PBE0@PBE run on K2TaNbO6 (space group R3m) finished: calculated band gap = 4.8 eV; vs observed: KTa0.5Nb0.5O3 (alloy): band gap = 3.6 eV
DFT (LDA) run on W3MoS8 (space group Pm) finished: calculated band gap = 0.0 eV; vs observed: Mo0.25W0.75S2 (alloy, P63/mmc): optical gap = 1.9 eV (1 layer, reflectance contrast at room temperature)